Computed values

Crystal & Symmetry & System & experiment & Functional & Remark & Result \\
\hline
TaCu & C2/m & -1% biaxial strain in the (010) plane & - & GGA-PBE & - & longest Cu–neighbour distance in the first coordination sphere 3.214 angstrom; strain along the (010) plane normal 1.237 % \\
Ba₂ZrPbO₆ & P4/mmm & +2% uniaxial strain along [110] & - & HSE06@PBE & - & theoretical bandgap 1.62 eV \\
B1 TiO & - & - & volume = 9.11 Å³/atom (diffraction) & MACE-MPA-0 (machine-learned potential) & - & volume per atom 9.7 A^3/atom \\
InGaP2 & Cm & - & - & GGA-PBE & - & volume per atom 23.6 A^3/atom \\
PbSi₃C₂Ge₂ & P3m1 & - & - & revPBE+D3(BJ) & - & volume per atom 17.2 A^3/atom \\
PbRu2SnO6 & R3 & - & - & rSCAN & doubtful & mean density of states in a window of roughly ±0.2 eV centred on E_F 0.248 states/eV per atom \\
ordered Ba₀.₅Sr₀.₅ZrO₃ & Amm2 & - & - & SevenNet-l3i5 (machine-learned potential) & - & min. optical phonon freq. at Γ (imag. as negative) -35.72 cm^-1 \\
WSSe & P-3m1 & - & WSSe (P3m1): highest zone-centre phonon = 422 cm⁻¹ (film, 1 layer, 10 K, Raman) & GFN1-xTB (tight binding) & without LO-TO splitting & top zone-centre optical mode 426 cm^-1 \\
ZnPbPAs & R3m & - & - & GGA-PBE & - & mean density of states in a window of roughly ±0.2 eV centred on E_F 0.187 states/eV per atom; Fermi-surface average of v_F 4.654 10⁵ m/s \\
VC & Fm-3m & on the lattice of TaC & - & GGA-PBEsol & - & mean nearest-neighbour distance 2.220 angstrom; average of the 6 shortest interatomic distances from the V site 2.220 angstrom \\
hexagonal Cr₂N & - & - & - & GGA-PBE & - & mean density of states in a window of roughly ±0.2 eV centred on E_F 1.011 states/eV per atom \\
hP12-WB₂ & - & -0.8% biaxial strain in the (10-10) plane & - & r²SCAN & - & mean density of states in a window of roughly ±0.4 eV centred on E_F 0.251 states/eV per atom; strain energy 3.043 meV atom⁻¹; half-trace of the in-plane stress tensor (compression negative) -6.505 GPa \\
In₂GaNAs₂ & P3m1 & - & - & PET-MAD-S 1.6 (machine-learned potential) & without LO-TO splitting & top zone-centre optical mode 596 cm^-1 \\
Sb₂STe₂ & R3m & - & - & r²SCAN+rVV10 & - & volume per atom 29.5 A^3/atom \\
PbSnO₃ & Amm2 & -3% uniaxial strain along [001] & unstrained PbSnO3 (Fd-3m): band gap = 2.8 eV (powder, UV-vis diffuse reflectance) & GW (G0W0 from PBEsol) & - & theoretical minimum vertical band gap 3.265 eV \\
ordered Ba₀.₅Sr₀.₅HfO₃ & Fm-3m & - & - & r²SCAN & - & volume per atom 14.1 A^3/atom \\
TlBiSe₂ & R-3m & on the lattice of TlBiS2 & - & GGA-PBEsol & without LO-TO splitting & top zone-centre optical mode 156 cm^-1 \\
wurtzite InP & P6₃mc & - & InP (F-43m): highest zone-centre phonon = 304 cm⁻¹ (at room temperature, by Raman scattering, on a single crystal) & GGA-PBEsol & without LO-TO splitting & top zone-centre optical mode 326 cm^-1 \\
In₃B₃N₅As & P3m1 & - & - & rev-vdW-DF2 & - & mean density of states in a window of roughly ±0.4 eV centred on E_F 0.174 states/eV per atom \\
SrBF4I & F-43m & - & - & HSE & - & theoretical bandgap 5.66 eV \\
YSc₂N₃ & Immm & - & - & PET-OMat-S (machine-learned potential) & without LO-TO splitting & top zone-centre optical mode 532 cm^-1 \\
Na2ZnSnO4 & P1 & - & - & GGA-PBEsol & - & ΔE vs. C2/m order 14.31 meV atom⁻¹ \\
La₂YLuO₆ & P3m1 & - & - & GGA-PBEsol & - & theoretical minimum vertical band gap 3.585 eV \\
Ga-I & - & +2.4% biaxial strain in the (100) plane & unstrained Ga (Cmce): volume = 19.59 Å³/atom (diffraction) & GGA-PBEsol & - & volume per atom 19.8 A^3/atom \\